In experiments on V3Pt (Pm-3n), the volume is 13.89 Å³/atom (diffraction).
Task: estimate the r2SCAN result for Cr3Si-type V3Pt.
Answer: volume per atom 13.7 A^3/atom

Q: What does r2SCAN give for Cs2KZrOH5 (I4mm) (-0.5% uniaxial strain along [100])?
A: The lowest zone-center optical phonon frequency (negative if imaginary) is 57.36 cm-1, the direction-averaged optical dielectric constant is 2.999 and the isotropically averaged refractive index n(λ → ∞) is 1.732.